| compound | space group | system | experiment | theory | remark | highest-frequency Γ mode without LO–TO splitting [cm-1] |
|---|---|---|---|---|---|---|
| RbLiZrF6 | P312 | - | - | PBEsol | without LO-TO splitting | 569 |
| Ca2SrI6 | P-62m | - | - | PBEsol | without LO-TO splitting | 146 |
| ZnPdY₄ | No. 123 | - | - | PBEsol | without LO-TO splitting | 157 |
| Pt₂BaB₂C | No. 139 | - | - | PBEsol | without LO-TO splitting | 1254 |
| zircon-type lutetium vanadate | - | uniaxial strain ∥ [001]: +2.4%, transverse dimensions constant | unstrained LuVO4 (I41/amd): highest zone-centre phonon 901 cm⁻¹ (Raman) | r2SCAN | without LO-TO splitting | 904 |
| ScYSe₂ | No. 160 | - | - | PET-MAD-S 1.6 (machine-learned potential) | without LO-TO splitting | 242 |
| Bi2Te3-type indium sesquitelluride | No. 166 | ε_[112̄0] = +4.5%, uniaxial | - | rVV10 | without LO-TO splitting | 130 |
| Be2Zn3Se3TeS | Cm | - | - | PET-OMat-S (machine-learned potential) | without LO-TO splitting | 516 |